DFT results

| Crystal | Space group | Case | experiment | Theory | Result |
|---|---|---|---|---|---|
| Al$_{2}$CoNi$_{2}$Ti | Amm2 | under uniaxial strain of +1.6% in the [010] direction | - | GGA-PBEsol | calculated band gap 0.0 eV |
| Mg3Hg4S2Se5 | R3m | - | - | AM05 | calculated band gap 0.0 eV |
| Al4PAs3 | Pc | - | - | PBE0 | calculated band gap 2.8 eV |
| TeZr | F$\bar{4}$3m | - | TeZr (P-6m2): volume = 23.63 Å³/atom (diffraction) | optB86b-vdW | volume 34 Å³/atom |